Calculated properties

## KAsH<sub>2</sub> (P2<sub>1</sub>, No. 4)
r²SCAN+rVV10 results
volume: 20 Å³ per atom

## sodium gallium silicide NaGaSi<sub>2</sub> (I-42d, No. 122)
PBE results
volume: 20 Å³ per atom

## LaPbSbO<sub>6</sub> (P312, No. 149)
HSE06 results
volume: 15 Å³ per atom

## Ba-Au-Pb compound BaAuPb<sub>3</sub> (Cmmm, No. 65)
r2SCAN results
volume: 33 Å³ per atom

## lithium barium bismuth telluride Li<sub>4</sub>BaBi<sub>2</sub>Te (P4/mmm, No. 123)
r²SCAN+rVV10 results
volume: 26 Å³ per atom

## LiMoRh6 (P-6m2, hexagonal)
r2SCAN results
volume: 14 Å³ per atom

## GaCuGeTe<sub>4</sub> (I-4, No. 82)
r²SCAN+rVV10 results
volume: 29 Å³ per atom

## Ag3SbPo4 (I-42m)
r2SCAN results
volume: 36 Å³ per atom

## defect chalcopyrite zinc thiogallate
r2SCAN results
volume: 21 Å³ per atom

## Tc-Ru-Al compound TcRuAl<sub>2</sub> (P4/nmm, No. 129)
PBEsol results
volume: 14 Å³ per atom

## nickel phosphide NiP<sub>8</sub> (Cm, No. 8)
r²SCAN+rVV10 results
volume: 17 Å³ per atom

## ZrSBr (Pmmn, No. 59)
rev-vdW-DF2 results
volume: 24 Å³ per atom

## arsenopyrite-type OsAsS
r2SCAN results
volume: 16 Å³ per atom

## Cs2BeTiO4 (Imm2)
r2SCAN results
volume: 20 Å³ per atom

## BaCaSiO4 (P3m1)
r2SCAN results
volume: 15 Å³ per atom
measured: BaCaSiO4 (P63mc): volume = 13.17 Å³/atom (diffraction)

## rubidium calcium indium chloride Rb<sub>6</sub>Ca<sub>5</sub>In<sub>4</sub>Cl<sub>20</sub> (P1, No. 1)
r²SCAN+rVV10 results
volume: 32 Å³ per atom

## hexagonal dinickel phosphide
r2SCAN results
volume: 11 Å³ per atom
measured: volume = 11.17 Å³/atom (diffraction)

## calcium iron nitride Ca<sub>2</sub>Fe<sub>2</sub>N<sub>3</sub> (C2/m, No. 12)
r2SCAN results
volume: 13 Å³ per atom

## strontium palladium titanium oxide Sr<sub>2</sub>PdTiO<sub>6</sub> (C2/m, No. 12)
PBEsol results
volume: 12 Å³ per atom

## Hg-Pb compound HgPb (P4/mmm, No. 123)
r2SCAN results
volume: 27 Å³ per atom

## Eu3SiO5 (P4/ncc)
r2SCAN results
volume: 14 Å³ per atom

## Sc-Zr-Co compound ScZr<sub>2</sub>Co<sub>3</sub> (P-3m1, No. 164)
r2SCAN results
volume: 16 Å³ per atom

## AlBaSiH (P-3m1, No. 164)
r²SCAN+D3 results
volume: 21 Å³ per atom

## CaGeI4 (P21/m)
r²SCAN+rVV10 results
volume: 38 Å³ per atom

## calcium cobalt rhodium hydride Ca<sub>2</sub>CoRhH<sub>6</sub> (Fm-3m, No. 225)
PBEsol results
volume: 9 Å³ per atom

## HfTc7Ga (Fmm2), no spin
r2SCAN results
volume: 15 Å³ per atom

## RbLiCl2 (Cmcm)
r2SCAN results
volume: 27 Å³ per atom

## mercury palladium fluoride HgPdF<sub>6</sub> (R-3, No. 148)
r²SCAN+rVV10 results
volume: 13 Å³ per atom

## strontium mercury sulfide SrHgS<sub>2</sub> (R-3m, No. 166)
HSE06 results
volume: 34 Å³ per atom

## CaBC<sub>5</sub> (Amm2, No. 38)
r2SCAN results
volume: 11 Å³ per atom

## Sb<sub>2</sub>NH<sub>3</sub>O<sub>3</sub> (P31m, No. 157)
r²SCAN+rVV10 results
volume: 13 Å³ per atom

## sodium lithium vanadium oxide NaLiV<sub>2</sub>O<sub>6</sub> (R3, No. 146)
r2SCAN results
volume: 10 Å³ per atom
measured: NaLiV2O6 (C2/c): volume = 13.27 Å³/atom (diffraction)